First-principles data

We ran DFT (r2SCAN) on Si: silicon with 2 B, 1 F and 1 H added, and 1 Si removed, in charge state −1, structure a519aa and found that its energy difference ΔE with respect to the starting configuration is -0.36 eV.

When the C15 GdIr₂(111) surface is calculated with PET-MAD, on a structure that it relaxed and DFT didn't, the adsorption energy of atomic nitrogen with the structure optimized and evaluated by a machine-learning potential is -1.12 eV, the adsorption energy of atomic oxygen with the structure optimized and evaluated by a machine-learning potential is -1.72 eV and the ΔE_ads(N*) − ΔE_ads(O*) (MLFF energies, MLFF-optimised structures) is 0.60 eV.

When NbPt2 (space group Immm) is calculated with DFT (PBE), the formation energy per atom is -0.72 eV per atom.

When Pt2GaSn2 (space group P63/mmc) is calculated with DFT (r2SCAN), the cell volume per atom is 20.4 Å³/atom.

When Na₃LiSc₂O₄F₂ (space group P3m1) is calculated with BEEF-vdW, the ρ is 3.16 g/cm³.

We ran DFT (PBEsol) on RePt3B (space group P-3m1) and found that its ρ is 19.69 g/cm³ and its D(EF) is 1.22 per eV per atom.

Experiment gives Nb3Os (Pm-3n) a volume of 16.79 Å³/atom (diffraction). We ran DFT (r2SCAN) on A15 Nb₃Os (space group Pm-3n) and found that its cell volume per atom is 17.0 Å³/atom.

We ran r2SCAN+rVV10 on TlSbO₃ (space group C2/m) and found that its net magnetization is 0.00 μ_B/atom.